Simulation summary

r2SCAN meta-GGA predicts that palladium at the molybdenum position (PdMo) in beta-molybdenum diboride (7.14% Pd) has a cell length a of 3.013 Å, a lattice parameter c of 20.96 Å, a doped-site bond distance d_avg, averaged over the 10 nearest neighbours of 2.408 Å and a volume change per atom of 0.407 %. As measured, Ba2N (R-3m) has a volume of 35.03 Å³/atom (293 K, diffraction). DFT (PBEsol) predicts that dibarium nitride (R3̄m) has a mean atomic volume of 33.8 Å3/atom. HSE06 hybrid DFT gives C₂InSiTi₄ (P6̄m2) (remark: doubtful: it includes the strain energy of another functional's geometry) an E_form of -0.86 eV atom⁻¹. PET-OMAD-S (machine-learned potential) gives a neutral tin monovacancy (VSn) in L12 lanthanum tristannide (Pm3̄m) (32-atom cell, Sn-rich) a formation energy E_f of 0.42 eV. WC predicts that a (110) slab of fluorite-type iron disilicide (7.6 Å film) (remark: doubtful: it includes the strain energy of another functional's geometry) has an E_surf of 1.69 J/m^2. optB88-vdW predicts that neutral hydrogen in an interstitial position (Hᵢ) in VW₇ (P4/mmm) (32-atom cell, V-rich) (remark: doubtful: it includes the strain energy of another functional's geometry) has a formation energy E_f of 0.57 eV. HSE06 hybrid DFT gives As₃Rh₄SbZr₄ (P4̄3m) a bulk modulus B0 of 163 GPa. HSE06 hybrid DFT gives the (110) surface of Pd2AuZn (Fm-3m) (6.6 Å film) a workfunction of 4.88 eV.